DFT results

MoRu3 (space group Pm-3m, No. 221)
functional: DFT (PBEsol)
C44: 241.1 GPa
ν_VRH: 0.269
longitudinal wave velocity of the polycrystalline aggregate: 6.881 km s⁻¹
polycrystalline transverse sound velocity: 3.869 km s⁻¹
Debye characteristic temperature from elastic data: 534.2 K

In2CS (space group R3m, No. 160)
functional: PET-MAD-S 1.6 (machine-learned potential)
remark: without LO-TO splitting
top zone-centre optical mode: 546 cm^-1

Cd2Ge2N3I3 (space group R3, No. 146)
functional: rVV10
mean density of states in a window of roughly ±0.2 eV centred on EF: 0.220 states/eV per atom

SnSi3C4 (space group P-43m)
functional: DFT (PBE)
calculated VBM–CBM gap: 1.74 eV

W2NCl8 (space group P-1, No. 2), +1% biaxial strain in the (001) plane
functional: rev-vdW-DF2
cell length a: 6.285 Å
cell parameter along the b axis: 6.346 Å
unit-cell edge length c: 6.946 Å
ρ_calc: 4.068 g/cc
mean distance to the closest neighbouring atom: 2.192 Å
shortest Cl nearest-neighbour distance: 2.273 Å

Pb3GeSi2N8 (space group Pm, No. 6)
functional: PET-MAD-S 1.6 (machine-learned potential)
E_f: 0.19 eV/atom

Ga4NPAs2 (space group Amm2, No. 38), Imm2 order with 50% unlike pairs
functional: DFT (PBEsol)
remark: doubtful
mean density of states in a window of roughly ±0.4 eV centred on EF: 0.112 states/eV per atom

ordered MgS0.625Se0.375 (space group P3m1, No. 156)
functional: WC
electron effective mass m*: 0.23 mₑ

Ba2CdHgSe4 (space group Pmn21), on the lattice of Ba2CdHgS4
functional: DFT (PBEsol)
mean distance to the closest neighbouring atom: 2.711 Å
mean distance between the Se site and its first-shell neighbors: 2.592 Å

Sn4Ge2Se3Te3 (space group P2/m)
functional: PET-MAD-S 1.6 (machine-learned potential)
min. optical phonon freq. at Γ (imag. as negative): -100.8 cm^-1

δ′-niobium mononitride
functional: DFT-LDA
V/N: 10.3 Å³ per atom
measured: volume 10.55 Å³/atom (diffraction)

WVAs2Cl2 (space group P-6m2, No. 187), at 4 GPa
functional: PBE+D3(BJ)
dilatation ΔV/V: -5.370 %